NaAgCdGeSe4 (I-4) / vdW-DF3-opt1 / ΔEf -0.5 eV atom⁻¹
trigonal zinc tin fluoride ZnSnF₆ (#149) / vdW-DF2 / theoretical Eg 3.3 eV
trigonal In₃NAsSb (#156) / DFT-PBEsol / electronic DOS in a window of about ±0.2 eV centered on the Fermi energy 0.189 states/eV per atom / direction-averaged Drude plasma frequency 2.151 eV / free-carrier plasma energy in the ab plane 2.467 eV / orientation-averaged ρλ product 60.98 10⁻¹⁶ Ω m² / resistivity–mean free path product in the basal plane 48.15 10⁻¹⁶ Ω m²
trigonal W₂Mo₂S₇Se (#156), (0001) biaxial strain, ε∥ = +1.5%, ε⊥ = 0 / rVV10 / lowest ω_opt(Γ) (< 0 if imaginary) 15.53 1/cm
CoRh2Zn (P4/mmm) / MACE-MPA-0 (machine-learned potential) / arithmetic mean of the Voigt and Reuss shear moduli 49.77 GPa / isotropic Young's modulus in the Voigt–Reuss–Hill (VRH) scheme 137.1 GPa / VRH Poisson's ratio 0.378 / polycrystalline P-wave velocity 4.977 km/s / vt (polycrystal) 2.208 km/s / Debye temperature from elastic constants 312.1 K
CuYTe2 (I-42d) / r2SCAN+SOC / theoretical Eg 1.3 eV; vs observed: CuYTe2 (low-temperature trigonal, P-3m1): band gap 0.6 eV (ceramic)
rock-salt CaO (Fm-3m) / r2SCAN+D4 (remark: without LO-TO splitting) / highest Γ-point phonon frequency 287 1/cm; vs observed: highest zone-centre phonon 311 cm⁻¹
pyrochlore Lu₂V₂O₇, pressurized to 6 GPa / PBEsol+DMFT / maximum PM-phase persistent d-shell moment 0.982 Bohr magnetons / maximum instantaneous local moment of a d shell 1.523 Bohr magnetons